Calculated properties

CrMnP2S6 (#5) (under biaxial strain of +1.5% in the (001) plane, other dimensions fixed) was studied in vdW-DF, where its largest spin moment on one atom equals 4.317 μB, its energy relative to the unstrained cell equals 3.758 meV/atom and its mean in-plane stress, positive in tension equals 1.708 GPa.

Within SevenNet-l3i5 (machine-learned potential), MgCu2-type SrAl2 (#227) is found to have a longitudinal speed of sound in a polycrystal of 4.844 km/s, a transverse speed of sound in a polycrystal of 2.563 km/s and an elastic Debye temperature of 297.0 K.

TiBiO3 (#221) was studied in DFT (PBE), where its lowest optical phonon at the zone centre (negative if imaginary) equals -82.96 cm⁻¹.

Within DFT (PBEsol), In5BN6 (#8) is found to have a density of 6.779 g/cm³, a mean distance to the nearest neighbour of 1.949 Å, a lattice constant a of 12.55 Å, a lattice constant b of 3.417 Å, a lattice constant c of 7.885 Å and a β of the conventional cell of 104.3 °.

In experiments on NiCl2 (R-3m), the ordered moment is 2.11 μB (for Ni). Within r2SCAN meta-GGA, NiCl2 (#225) is found to have a mean Fermi velocity of 1.576 10⁵ m/s and a largest spin moment on one atom of 1.464 μB.

Within PBE+D3(BJ), TaMo3S8 (#44) (uniaxial strain ε = -1% along [001]) (remark: doubtful) is found to have a density of states within about 0.4 eV of the Fermi level of 0.232 states/eV per atom.

As measured, InGaO3 (P63/mmc) has a volume of 11.42 Å³/atom (diffraction). Within MACE-MPA-0+D3(BJ) (machine-learned potential), InGaO3 (#8) is found to have a volume of 12.2 Å³ per atom.

Within MACE-MPA-0 (machine-learned potential), PbCuS2 (#123) is found to have an energy of formation of -0.05 eV per atom.